First-principles data

With MACE-MPA-0 (machine-learned potential), we obtain for Pb2SO5 [C2/m] a volume per atom of 16.8 Å^3/atom. Experiment gives it a volume of 15.61 Å³/atom (diffraction).

Calculations on rhombohedral intermetallic NiAgAl3 [R3m] with PBEsol yield a volume per atom of 14.8 Å^3/atom.